Calculated properties

When full-Heusler MnFe2P is calculated with r²SCAN, the largest atom-resolved magnetic moment is 2.87 μ_B, the magnetization is 0.00 T, the absolute spin polarisation at the Fermi level is 0.0 % and the energy of the lowest non-ferromagnetic order relative to the ferromagnetic state is -7 meV per magnetic atom.

When Ni4Si3P9 in #146 is calculated with r²SCAN, the crystallographic density Dx is 4.17 g/cc, the formation energy ΔEcp relative to the most competing phases is 39 meV per atom, the cohesive energy per atom is 4.28 eV per atom and the D(EF) is 0.34 per eV per atom.

When Mg2IrH2 in #139 is calculated with r²SCAN, the lowest principal value of ρe-ph at room temperature from the r2SCAN functional is 23.53 micro-ohm cm, the resistivity ratio of the least conductive to the most conductive direction at the r2SCAN level is 1.39, the phonon-limited resistivity at 77 K from the Ziman formula (r2SCAN) is 2.49 micro-ohm cm, the r2SCAN phonon-limited TCR at room temperature is 0.463 % per K, the r2SCAN Drude scattering time τ at room temperature is 8.6 fs and the r2SCAN plasma frequency is 4.68 eV.

We ran r²SCAN on Lu(BF4)F2 in #61 and found that its magnetic moment per atom is 0.0 μB/atom.

We ran r²SCAN on MgIn2F4 in #139 and found that its electronic dielectric permittivity εel (r2SCAN meta-GGA) is 4.09.

When CsSnIBr2 in #127 is calculated with r2SCAN+rVV10, the highest hole effective mass in any crystal direction is 0.15 m0, the vertical energy spacing from the valence band edge to the next band below is 1.58 eV, the minimum interband spacing to the next-higher band over near-edge electron states is 0.39 eV, the minimum splitting between the top two valence bands near the VBM is 1.46 eV, the abs(Ec↑ − Ec↓) is 0.00 eV and the splitting between the spin-up and spin-down valence band maxima is 0.00 eV.

When PtGaAl in F-43m is calculated with r²SCAN, the solar absorptance of a flat surface is 19 %, the −ε′/ε″ (800 nm) is 3.35, the R(800 nm) is 91 % and the visible light transmittance of a film 10 nm thick is 54 %.

We ran strained cells' levels (r2SCAN, without spin-orbit coupling) on Be3PdS4 in P42/mmc (temperature: 300, bands: hse06, carriers: holes, doping: 19) and found that its hole deformation potential is 0.8 eV.

When PbGeBr2Cl2 in P1 is calculated with r2SCAN+rVV10, the min. optical phonon freq. is 45 cm-1, the highest Γ-point phonon frequency including LO–TO splitting is 277 cm-1, the total width Δω of the hyperbolic spectral ranges is 173 cm-1 and the frequency of the softest polar mode is 45 cm-1.

When LiAs3O4Cl2 in #1 is calculated with DD-RSH-CAM with spin-orbit coupling, the calculated DD-RSH-CAM minimum direct gap minus fundamental gap is 0.00 eV.

When barium titanium selenide (BaTiSe3) in #36 is calculated with r2SCAN+rVV10, the calculated energy band gap is 0.0 eV. Experimentally, BaTiSe3 (P31c) has a band gap of 0.2 eV (lowest absorption edge in polarised infrared transmission).

When InTiTaO6 in #14 is calculated with strained cells' levels (r2SCAN, without spin-orbit coupling), the hole deformation potential is 1.9 eV.

When KNbN2 in Pna21 is calculated with HSE06, the atomic volume is 18 Å^3/atom.

We ran r²SCAN on KAg2VO4 in #121 and found that its atomic volume is 15 Å^3/atom.

We ran HSE06 on MgMnSeS in #129 and found that its calculated smallest direct gap is 2.88 eV.

When ordered Cd0.5Zn0.5Te in #115 (temperature: 300, bands: hse06, carriers: electrons, doping: 19) is calculated with strained cells' levels (r2SCAN, without spin-orbit coupling), the electron DP constant is 6.1 eV.